At the PBE+U level, a two-dimensional crystal of VSSe (under an in-plane biaxial strain of +1%) shows a largest single-site spin moment (m_max) of 1.330 μB, an E(ε) − E(0) of 1.935 meV/atom and an average in-plane stress σ2D (+ tensile, − compressive) of 0.959 N/m.
According to r2SCAN meta-GGA, VTi₂Li₆F₁₈ (space group No. 147) has a largest single-site spin moment (m_max) of 0.960 μB.
At the PBE+U level, CuMnAsO4 (space group Pnma) shows a largest single-site spin moment (m_max) of 4.630 μB.
At the PBE+U level, Ga₂V₂Rb₂O₇ (space group No. 44) shows a largest single-site spin moment (m_max) of 1.780 μB.
At the PBE+U level, Na2Mn3O7 (space group P-1) shows a largest single-site spin moment (m_max) of 3.150 μB.
At the GGA-PBEsol level, Fe₂Se₃O₉ (space group No. 176) (-1.5% [0001] uniaxial strain) (remark: not the ground state) shows a largest single-site spin moment (m_max) of 3.928 μB, an E(ε) − E(0) of 1.141 meV/atom and a uniaxial tensile stress (negative in compression) of -1.370 GPa.
According to GGA-PBE, TiVO3 (space group R3c) (-0.8% biaxial strain in the (11-20) plane) has a largest single-site spin moment (m_max) of 2.062 μB, an E(ε) − E(0) of 1.302 meV/atom and an average in-plane stress (σxx + σyy)/2 (tensile > 0) of -2.177 GPa.
At the GGA-PBE level, WMnO₄ (space group No. 13) (biaxial ε∥ = +1.5%, (100) plane) shows a largest single-site spin moment (m_max) of 4.423 μB. In experiments on unstrained WMnO4 (wolframite, monoclinic P2/c), the ordered moment is 4.5 μB (for Mn, 9 K, neutron diffraction).
According to PBE+U, SrCr3O7 (space group Pmmn) has a largest single-site spin moment (m_max) of 2.380 μB.
At the r2SCAN meta-GGA level, Ni₃TeO₆ (space group No. 146) (ferromagnetic configuration) shows a largest single-site spin moment (m_max) of 1.653 μB. As measured, Ni3TeO6 (R3) has an ordered moment of 1.93 μB (for Ni, 1.5 K, neutron powder diffraction).
According to r2SCAN meta-GGA, MnS (space group P63/mmc) has a largest single-site spin moment (m_max) of 4.153 μB. In the lab, MnS (α, Fm-3m) shows an ordered moment of 5 μB (for Mn, low temperature, neutron diffraction).
At the r2SCAN meta-GGA level, Li2MnFeO4 (space group C2/c) shows a largest single-site spin moment (m_max) of 4.080 μB.
According to PBE+U, NiCdO₂ (space group No. 166) (biaxial ε∥ = +2.4%, (0001) plane) has a largest single-site spin moment (m_max) of 1.732 μB, an E(ε) − E(0) of 10.16 meV/atom and an average in-plane stress (σxx + σyy)/2 (tensile > 0) of 5.633 GPa.
According to HSE06 hybrid DFT, a two-dimensional crystal of NiO has a largest single-site spin moment (m_max) of 1.222 μB.
At the r2SCAN meta-GGA level, VTiMn₂O₆ (space group No. 2) shows a largest single-site spin moment (m_max) of 4.490 μB.
According to GGA-PBE, Co22TlC6 (space group Fm-3m) has a largest single-site spin moment (m_max) of 2.040 μB.
According to GGA-PBE, alpha-FeLiPO₄ (remark: not the ground state) has a largest single-site spin moment (m_max) of 3.602 μB. Experimentally, FeLiPO4 (Pnma) has an ordered moment of 4.09 μB (olivine, orthorhombic, for Fe, quoted from earlier work).
At the PBE+U level, Mn₂CaSr₃O₆ (space group No. 8) shows a largest single-site spin moment (m_max) of 4.010 μB.
At the r2SCAN meta-GGA level, CrCu₂F₆ (space group No. 136) shows a largest single-site spin moment (m_max) of 2.900 μB.
According to GGA-PBE, α-FeSO₄ (space group No. 63) (alternating spin-up and spin-down (001) planes) has a largest single-site spin moment (m_max) of 3.309 μB and a total energy with respect to the ferromagnetically initialised solution of -8.09 meV per Fe atom. Measurements on FeSO4 (CrVO4 type, Cmcm) find an ordered moment of 4.1 μB (for Fe).
At the rev-vdW-DF2 level, Mn₄SeTe₃ (space group No. 25) (under +1.8% shear between [100] and [001]) shows a largest single-site spin moment (m_max) of 3.566 μB, an E(ε) − E(0) of 0.307 meV/atom and a shear stress σs of 0.232 GPa.
At the r2SCAN meta-GGA level, Li3Fe3PdO8 (space group R-3m) shows a largest single-site spin moment (m_max) of 4.113 μB.
According to r2SCAN meta-GGA, FeMnBr₆ (space group No. 146) (biaxial ε∥ = +3.6%, (0001) plane) has a largest single-site spin moment (m_max) of 3.869 μB.
At the GGA-PBE level, a two-dimensional crystal of CuCl₂ shows a largest single-site spin moment (m_max) of 0.058 μB.